Simulation summary

| compound | symmetry | system | functional | remark | result | lab value |
|---|---|---|---|---|---|---|
| La4NiPt3Si4 | C2 | at 1.5 GPa | DFT-r2SCAN | - | near-Fermi-level density of states (DOS, window half-width ≈ 0.4 eV) 0.632 states/eV per atom | - |
| NbIr₃ | Pm-3m | - | DFT-PBEsol | - | near-Fermi-level density of states (DOS, window half-width ≈ 0.4 eV) 0.422 states/eV per atom | - |
| La₅YAu₄In₂ | I4mm | - | r2SCAN+SOC | doubtful: the average over energy may be far from the value at the Fermi level itself, and can even change the other way | near-Fermi-level density of states (DOS, window half-width ≈ 0.4 eV) 0.771 states/eV per atom | - |
| Hg2AuCu | P4/mmm | - | WC | - | near-Fermi-level density of states (DOS, window half-width ≈ 0.4 eV) 0.300 states/eV per atom | - |
| VAu₅ | P2/m | -0.75% biaxial strain in the (001) plane | vdW-DF2 | - | near-Fermi-level density of states (DOS, window half-width ≈ 0.4 eV) 0.656 states/eV per atom; largest atomic spin magnetic moment 2.318 μB | - |
| Ni3Fe | I4/mmm | - | DFT-r2SCAN | - | near-Fermi-level density of states (DOS, window half-width ≈ 0.4 eV) 0.759 states/eV per atom; spin polarization near the Fermi level -62.15 %; highest Gamma-point phonon wavenumber of the calculated cell 287.6 cm^-1; largest atomic spin magnetic moment 3.135 μB | Ni3Fe (Pm-3m): ordered moment = 3 μB (for Fe, ordered alloy, approximate value, neutron scattering) |
| CsK₃Cu₃Ag | Pmm2 | - | HSEsol+SOC | - | near-Fermi-level density of states (DOS, window half-width ≈ 0.4 eV) 0.314 states/eV per atom; formation energy referenced to the Pmm2 phases of Cs₄Cu₃Ag and K₄Cu₃Ag 6.704 meV per atom | - |
| SrTiPt2 | Cmmm | - | DFT-r2SCAN | - | near-Fermi-level density of states (DOS, window half-width ≈ 0.4 eV) 0.613 states/eV per atom; highest Gamma-point phonon wavenumber of the calculated cell 252.7 cm^-1 | - |
| LaPdInGa₂ | F222 | - | HISS | - | near-Fermi-level density of states (DOS, window half-width ≈ 0.4 eV) 0.354 states/eV per atom | - |
| B1 CrN | - | - | AM05 | - | near-Fermi-level density of states (DOS, window half-width ≈ 0.4 eV) 0.935 states/eV per atom; spin polarization near the Fermi level 60.74 %; largest atomic spin magnetic moment 2.350 μB | ordered moment = 2.4 μB (for Cr, in the orthorhombic phase below the Néel point, by neutron diffraction) |
| Y₂InGaSe | Cm | - | DFT-PBEsol | - | near-Fermi-level density of states (DOS, window half-width ≈ 0.4 eV) 0.246 states/eV per atom; highest Gamma-point phonon wavenumber of the calculated cell 240.7 cm^-1 | - |
| MnRh2Al3 | P4/mmm | - | PBEsol+SOC | - | near-Fermi-level density of states (DOS, window half-width ≈ 0.4 eV) 0.399 states/eV per atom; largest atomic spin magnetic moment 2.270 μB; max. abs. orbital moment on a single atom 0.036 μB | - |
| ZnPbSb2 | I-42d | - | DFT-PBEsol | - | near-Fermi-level density of states (DOS, window half-width ≈ 0.4 eV) 0.202 states/eV per atom; highest Gamma-point phonon wavenumber of the calculated cell 199.4 cm^-1 | - |
| AlB₂ | P6/mmm | - | rSCAN | - | near-Fermi-level density of states (DOS, window half-width ≈ 0.4 eV) 0.117 states/eV per atom | - |
| W₈SiGe₃ | P422 | - | DFT-HSE06 | - | near-Fermi-level density of states (DOS, window half-width ≈ 0.4 eV) 0.520 states/eV per atom; isotropic shear modulus μ (Hill approximation) 94.53 GPa; Hill-averaged Young's modulus 255.2 GPa; second-order elastic constant C11 385.0 GPa; second-order elastic constant C12 276.5 GPa; second-order elastic constant C13 204.7 GPa | - |
| NbNi2Al3 | P4/mmm | - | DFT (LDA) | - | near-Fermi-level density of states (DOS, window half-width ≈ 0.4 eV) 0.412 states/eV per atom | - |